La3CuGeSe7 (P63): theory against experiment

Lattice constant a: lab: 10.725 Å (diffraction); 10.62 Å (hexagonal) | calculated: PBE0 10.77 Å; r2SCAN0 10.77 Å; r2SCANh 10.77 Å; PBE 10.8 Å; PBEsol 10.63 Å; optB88-vdW 10.77 Å; HSE06 10.77 Å; HSEsol 10.66 Å; rev-vdW-DF2 10.7 Å; BEEF-vdW 10.85 Å; PBE+D3 10.64 Å; LDA 10.54 Å; vdW-DF3-opt2 10.69 Å; r2SCAN 10.78 Å
Volume: lab: 25.46 Å³/atom (diffraction) | calculated: r2SCAN+D4 25.63 Å³/atom; HSE06+D3 24.34 Å³/atom; rVV10 26.62 Å³/atom; vdW-DF-cx 24.96 Å³/atom; PET-MAD-S 1.6 (machine-learned potential) 25.93 Å³/atom; LAK 27.19 Å³/atom; HSEsol 24.94 Å³/atom; PBE 26.17 Å³/atom; vdW-DF2 28.5 Å³/atom; PBE0 25.8 Å³/atom; LDA 24.13 Å³/atom; r2SCAN 25.97 Å³/atom; HSE06 25.8 Å³/atom; PBEsol 24.8 Å³/atom
Band gap: lab: 2.0 eV (hexagonal, approximate value) | calculated: PBEsol 1.12 eV; LDA 1.07 eV; r2SCAN+D4 1.55 eV; an optimally tuned hybrid with spin-orbit coupling, on the r2SCAN+rVV10 structure 2.32 eV; r2SCAN 1.57 eV; PBE 1.18 eV; HISS, on the r2SCAN+rVV10 structure 2.49 eV; revPBE 1.24 eV; r2SCAN0, on the r2SCAN+rVV10 structure 3.02 eV; SCAN 1.50 eV; HSE06 2.18 eV; PBE0 2.90 eV; r2SCAN+D3(BJ) 1.55 eV; r2SCANh, on the r2SCAN+rVV10 structure 2.13 eV
Lattice constant c: lab: 6.14 Å (hexagonal); 6.133 Å (diffraction) | calculated: LAK 6.33 Å; PBE0 6.164 Å; rev-vdW-DF2 6.148 Å; RPBE 6.309 Å; PBEsol 6.083 Å; vdW-DF2 6.44 Å; LDA 6.026 Å; BEEF-vdW 6.273 Å; r2SCAN0 6.166 Å; r2SCAN 6.197 Å; HSE06 6.161 Å; rVV10 6.263 Å; PBE 6.21 Å; r2SCAN+rVV10 6.154 Å